LDA gives MgAg2 (Immm) a lattice parameter along the a axis of 3.074 Å, a lattice constant b of 3.658 Å and a cell parameter along the c axis of 8.842 Å.

PBEsol predicts that α-tantalum hemicarbide(11-20) (P-3m1, no. 164) (7.7 Å thick film) has a mean nearest-neighbor separation of 2.120 Å, a separation of the film's two opposite outermost atomic planes of 6.085 Å and a separation of the closest pair of atoms of 2.093 Å.

PBE0@PBE gives a free-standing 2D crystal of lead(II) bromide (P-3m1, no. 164) (thickness of 3 layers) a theoretical smallest direct gap of 4.217 eV. As measured, bulk PbBr2 (Pnma) has an optical gap of 3.97 eV (8 K, polarized reflectance).

PBEsol gives RuCoAl (Cmcm, no. 63) a volume per atom of 12.6 Å^3/atom.